PBE+U gives Eu2IrAl3 [P63/mmc] an a-axis lattice constant of 5.771 Å and a unit-cell parameter c of 8.803 Å. r2SCAN gives Ge3PtSe3Te [P4/mmm] (-1% uniaxial strain along [110]) an a-axis lattice constant of 5.583 Å, a unit-cell parameter c of 5.502 Å, a density ρ of 7.530 g/cm3, an average distance from each atom to its closest neighbor of 2.751 Å, a minimum first-shell distance around Pt of 2.751 Å and a longest Pt–X distance (X = first-shell neighbor) of 2.791 Å. PBE+U gives Co2NaO4Tl [C2/m] an a-axis lattice constant of 22.34 Å, a lattice parameter b of 3.148 Å, a unit-cell parameter c of 5.455 Å and a conventional unit cell angle β of 104.0 °. r2SCAN gives AgAsClIn [P3m1] (+2% biaxial strain in the (0001) plane) an a-axis lattice constant of 4.372 Å, a unit-cell parameter c of 6.942 Å, a density ρ of 4.813 g/cm3, an average distance from each atom to its closest neighbor of 2.567 Å, a minimum first-shell distance around Ag of 2.518 Å and a longest Ag–X distance (X = first-shell neighbor) of 2.761 Å. Experiment gives O2Zr (P42/nmc) at ambient pressure a = 3.596, c = 5.177 Å (diffraction). Experiment gives O2Zr (tetragonal, P42/nmc) at ambient pressure a density of 6.1 g/cm³ (high-temperature form). PBEsol gives t-O2Zr (at 7.5 GPa) an a-axis lattice constant of 3.552 Å, a unit-cell parameter c of 5.089 Å, a density ρ of 6.374 g/cm3, an average distance from each atom to its closest neighbor of 2.076 Å and a minimum nearest-neighbour distance for Zr of 2.076 Å. Measurements on NiSi (Pnma) find a = 5.175, b = 3.332, c = 5.609 Å (diffraction, on the paper's own axes) and a density of 5.86 g/cm³ (B31 (MnP type)). PBE predicts that MnP-type NiSi [Pnma] has an a-axis lattice constant of 5.145 Å, a lattice parameter b of 3.389 Å, a unit-cell parameter c of 5.607 Å, a density ρ of 5.896 g/cm3 and an average distance from each atom to its closest neighbor of 2.286 Å. PBE gives CoFe6Mn [P4/mmm] (-1.5% biaxial strain in the (001) plane) an a-axis lattice constant of 5.588 Å, a unit-cell parameter c of 2.876 Å, a density ρ of 8.302 g/cm3, an average distance from each atom to its closest neighbor of 2.439 Å, a minimum first-shell distance around Co of 2.452 Å and a longest Co–X distance (X = first-shell neighbor) of 2.452 Å. In experiments on unstrained VO2 (P21/c), the density is 4.65 g/cm³ (specific gravity). PBE predicts that VO2 [Pmc21] (+3% biaxial strain in the (001) plane) (remark: not the ground state) has an a-axis lattice constant of 3.076 Å, a lattice parameter b of 4.541 Å, a unit-cell parameter c of 9.614 Å, a density ρ of 4.102 g/cm3, an average distance from each atom to its closest neighbor of 1.841 Å and a minimum first-shell distance around V of 1.790 Å. PBEsol predicts that In5P2As3 [R3m] (-0.75% biaxial strain in the (11-20) plane) has an a-axis lattice constant of 4.231 Å, a unit-cell parameter c of 51.60 Å, a density ρ of 5.326 g/cm3, an average distance from each atom to its closest neighbor of 2.571 Å, a minimum first-shell distance around P of 2.539 Å and a longest P–X distance (X = first-shell neighbor) of 2.575 Å. PBE+D3(BJ) predicts that ordered GaTe0.125Se0.875 [P3m1] (+0.5% uniaxial strain along [11-20]) has an a-axis lattice constant of 3.815 Å, a unit-cell parameter c of 31.95 Å, a density ρ of 5.091 g/cm3, an average distance from each atom to its closest neighbor of 2.473 Å, a minimum first-shell distance around Te of 2.610 Å and a longest Te–X distance (X = first-shell neighbor) of 2.612 Å. PBEsol gives BInN2 [Pmn2_1] an a-axis lattice constant of 2.966 Å, a lattice parameter b of 5.655 Å, a unit-cell parameter c of 4.679 Å, a density ρ of 6.502 g/cm3 and an average distance from each atom to its closest neighbor of 1.701 Å. PBE predicts that ordered Zr0.8Ti0.2N [C2/m] (+1.5% biaxial strain in the (001) plane) has an a-axis lattice constant of 10.80 Å, a lattice parameter b of 3.252 Å, a unit-cell parameter c of 7.809 Å, a density ρ of 6.734 g/cm3, an average distance from each atom to its closest neighbor of 2.232 Å and a minimum first-shell distance around Ti of 2.218 Å. r2SCAN predicts that ordered W0.5Mo1.5N [C2/m] (-2% biaxial strain in the (010) plane) has an a-axis lattice constant of 9.011 Å, a lattice parameter b of 4.298 Å, a unit-cell parameter c of 8.235 Å, a density ρ of 11.70 g/cm3, an average distance from each atom to its closest neighbor of 2.090 Å and a minimum first-shell distance around N of 2.070 Å. PBEsol gives Ge4S5Zn [I4/mmm] (at 2 GPa) an a-axis lattice constant of 3.716 Å, a unit-cell parameter c of 25.97 Å, a density ρ of 4.781 g/cm3, an average distance from each atom to its closest neighbor of 2.518 Å, a minimum first-shell distance around Ge of 2.503 Å and a longest Ge–X distance (X = first-shell neighbor) of 2.764 Å. PBEsol predicts that MoNTi [Imma] has an a-axis lattice constant of 4.140 Å, a lattice parameter b of 4.253 Å, a unit-cell parameter c of 8.028 Å, a density ρ of 7.417 g/cm3 and an average distance from each atom to its closest neighbor of 2.021 Å. r2SCAN gives I6PbSrTl2 [C2/m] an a-axis lattice constant of 15.33 Å, a lattice parameter b of 4.703 Å, a unit-cell parameter c of 11.95 Å, a density ρ of 5.648 g/cm3, an average distance from each atom to its closest neighbor of 3.296 Å and a conventional unit cell angle β of 90.71 °. PBEsol predicts that Ru3Sb4 [C2/m] (+2.25% uniaxial strain along [010]) has an a-axis lattice constant of 12.40 Å, a lattice parameter b of 4.194 Å, a unit-cell parameter c of 5.462 Å, a density ρ of 9.555 g/cm3, an average distance from each atom to its closest neighbor of 2.639 Å and a minimum first-shell distance around Sb of 2.588 Å. PBE gives Mo2P [I4_1/amd] an a-axis lattice constant of 4.783 Å, a unit-cell parameter c of 8.189 Å, a density ρ of 7.902 g/cm3 and an average distance from each atom to its closest neighbor of 2.429 Å. r2SCAN gives TaNb4N5 [Amm2] (+1.6% biaxial strain in the (001) plane) an a-axis lattice constant of 2.925 Å, a lattice parameter b of 2.998 Å, a unit-cell parameter c of 25.32 Å, a density ρ of 9.310 g/cm3, an average distance from each atom to its closest neighbor of 2.235 Å and a minimum first-shell distance around N of 2.215 Å. PBE+U gives Cr2O7Rb2Sb2 [C2/m] an a-axis lattice constant of 10.09 Å, a lattice parameter b of 6.279 Å, a unit-cell parameter c of 8.497 Å and a conventional unit cell angle β of 91.40 °. PBE predicts that HfO5W [Pm] has an a-axis lattice constant of 3.915 Å, a lattice parameter b of 3.825 Å, a unit-cell parameter c of 6.659 Å, a density ρ of 7.470 g/cm3, an average distance from each atom to its closest neighbor of 1.905 Å and a conventional unit cell angle β of 99.53 °. r2SCAN predicts that ordered ZnGa0.5In1.5O4 [R-3m] (-2.4% biaxial strain in the (0001) plane) has an a-axis lattice constant of 6.101 Å, a unit-cell parameter c of 15.40 Å, a density ρ of 6.750 g/cm3, an average distance from each atom to its closest neighbor of 2.020 Å, a minimum first-shell distance around Zn of 1.966 Å and a longest Zn–X distance (X = first-shell neighbor) of 2.002 Å. In the lab, CO2 (cubic, Pa-3) shows a density of 1.56 g/cm³ (194 K). PBE predicts that alpha-cristobalite-like CO2 has an a-axis lattice constant of 4.075 Å, a unit-cell parameter c of 5.659 Å, a density ρ of 3.110 g/cm3, an average distance from each atom to its closest neighbor of 1.380 Å, a minimum first-shell distance around C of 1.380 Å and a longest C–X distance (X = first-shell neighbor) of 1.431 Å. PBEsol gives In2Ga2AlAs5 [Imm2] (+1.2% biaxial strain in the (001) plane) an a-axis lattice constant of 4.172 Å, a lattice parameter b of 4.176 Å, a unit-cell parameter c of 28.85 Å, a density ρ of 5.091 g/cm3, an average distance from each atom to its closest neighbor of 2.510 Å and a minimum first-shell distance around As of 2.479 Å. In experiments on Au (Fm-3m), a = 4.079 Å (fcc, 298 K, X-ray diffraction) and the density is 19.3 g/cm³ (pure). PBEsol predicts that Au has an a-axis lattice constant of 4.082 Å, a density ρ of 19.24 g/cm3 and an average distance from each atom to its closest neighbor of 2.886 Å. PBEsol gives Cl2Li5N [R-3m] (at 6 GPa) an a-axis lattice constant of 3.482 Å, a unit-cell parameter c of 27.01 Å, a density ρ of 2.101 g/cm3, an average distance from each atom to its closest neighbor of 2.102 Å, a minimum first-shell distance around Li of 1.856 Å and a longest Li–X distance (X = first-shell neighbor) of 2.441 Å. PBEsol predicts that Co3Ni3Pt2 [P-4m2] (+2% biaxial strain in the (001) plane) has an a-axis lattice constant of 3.684 Å, a unit-cell parameter c of 7.004 Å, a density ρ of 12.98 g/cm3, an average distance from each atom to its closest neighbor of 2.535 Å, a minimum first-shell distance around Co of 2.529 Å and a longest Co–X distance (X = first-shell neighbor) of 2.605 Å. LDA gives Pb3HfTi2O9 [Cmmm] (at 8 GPa) an a-axis lattice constant of 5.514 Å, a lattice parameter b of 16.54 Å, a unit-cell parameter c of 3.926 Å, a density ρ of 9.646 g/cm3, an average distance from each atom to its closest neighbor of 2.058 Å and a minimum first-shell distance around Hf of 1.963 Å. PBE gives As6Mn4Sr [P-1] an a-axis lattice constant of 6.214 Å, a lattice parameter b of 6.223 Å and a unit-cell parameter c of 10.92 Å. r²SCAN+D3(BJ) predicts that ordered W0.5Mo0.5PI [Pmc2_1] (-1% uniaxial strain along [001]) has an a-axis lattice constant of 3.447 Å, a lattice parameter b of 12.73 Å, a unit-cell parameter c of 6.119 Å, a density ρ of 7.366 g/cm3, an average distance from each atom to its closest neighbor of 2.522 Å and a minimum first-shell distance around W of 2.414 Å. r2SCAN gives AsIrPPb [P3m1] (+1% biaxial strain in the (0001) plane) an a-axis lattice constant of 3.768 Å, a unit-cell parameter c of 8.272 Å, a density ρ of 8.251 g/cm3, an average distance from each atom to its closest neighbor of 2.425 Å, a minimum first-shell distance around P of 2.259 Å and a longest P–X distance (X = first-shell neighbor) of 2.259 Å. PBE predicts that HfTiSi4 [F222] has an a-axis lattice constant of 4.935 Å, a lattice parameter b of 8.451 Å, a unit-cell parameter c of 8.773 Å, a density ρ of 6.148 g/cm3 and an average distance from each atom to its closest neighbor of 2.597 Å.